Formula, Symmetry, Case, Method, Result, experiment
tetragonal CaVSi, "P4/nmm, no. 129", -, GGA-PBE, density of states within about 0.2 eV of the Fermi energy 0.693 states/eV per atom, -
SnPbHf2O6, Amm2, -, GGA-PBE, volume per atom 14.7 Å³/atom, -
rock-salt KF, -, uniaxially strained by +2% along [001], GGA-PBEsol, lowest ω_opt(Γ) (< 0 if imaginary) 150.8 cm-1; ε_∞ (isotropic average) 2.010; zero-frequency electronic refractive index (directional average) 1.418; birefringence n_∥ − n_⊥ relative to the optic axis -0.004, "unstrained KF (Fm-3m): electronic permittivity = 1.85, refractive index = 1.363 (at 589 nm)"
2H-WSe2, P63/mmc, -, GW (G₀W₀@PBE), theoretical E_g (direct) 1.994 eV, "smallest direct gap = 1.62 eV (300 K, piezoreflectance)"
orthorhombic Ta2O5, "Pbam, no. 55", -, GGA-PBEsol, ΔE_f -2.81 eV per atom, "Ta2O5 (β, orthorhombic): formation enthalpy = -2047.3 kJ/mol"
trigonal Li2AgHF2, "P-3m1, no. 164", -1.5% equibiaxial strain in (0001), PET-MAD-S 1.6 (machine-learned potential), E_strain 1.894 meV/atom; average in-plane stress (tensile positive) -2.089 GPa, -
rhombohedral ordered InP0.25As0.75, "R3m, no. 160", -, PET-OMat-S (machine-learned potential), "second-order elastic constant C44 23.53 GPa; isotropic Poisson ratio (VRH) 0.272; theoretical Vickers hardness (H_v, empirical model) 4.084 GPa; speed of sound (longitudinal, polycrystalline) 4.095 km/s; transverse sound velocity v_t of the polycrystalline aggregate 2.292 km/s; elastic Debye temperature θ_D 247.7 K", -
trigonal GaIn2Sb3, "P3m1, no. 156", -, PET-OMat-S (machine-learned potential), lowest ω_opt(Γ) (< 0 if imaginary) 24.89 cm-1, -
tetragonal TiWTe8, "P422, no. 89", -, PET-OMat-S (machine-learned potential), Voigt–Reuss–Hill shear modulus 17.79 GPa; Young's modulus (Voigt–Reuss–Hill average) 45.03 GPa; second-order elastic constant C11 64.09 GPa; second-order elastic constant C12 13.42 GPa; second-order elastic constant C13 14.72 GPa; second-order elastic constant C33 75.90 GPa, -
hexagonal TaVC2, "P-6m2, no. 187", -, GGA-PBE, a-axis lattice constant 3.037 Å; length of lattice vector c 5.066 Å; density ρ 10.50 g cm⁻³; mean nearest-neighbour (NN) spacing 2.137 Å; smallest first-neighbour distance of tantalum 2.220 Å; largest Ta–ligand distance in the first coordination shell 2.220 Å, -
SnGePCl, -, "sheet, +1.5% biaxial strain in its plane", PET-MAD-S 1.6 (machine-learned potential), E_strain 2.100 meV/atom; avg. in-plane σ_2D (tension > 0) 0.900 N/m, -
monoclinic MgAlSe2I, "P2/m, no. 10", -, GW (G₀W₀@PBEsol), theoretical E_g (direct) 2.431 eV, -
HfGeTi2O8, Pmm2, -, PBE+D3(BJ), largest Hf–ligand distance in the first coordination shell 2.028 Å, -
hexagonal Co2Cu2InAl, "P-6m2, no. 187", -, GGA-PBE, volume per atom 13.5 Å³/atom, -
tetragonal BaZn4Si3, "P4/mmm, no. 123", -, r2SCAN+rVV10, ΔE_f -0.20 eV per atom, -
orthorhombic SnC, "Pnnm, no. 58", -, SevenNet-l3i5 (machine-learned potential), volume per atom 17.6 Å³/atom, -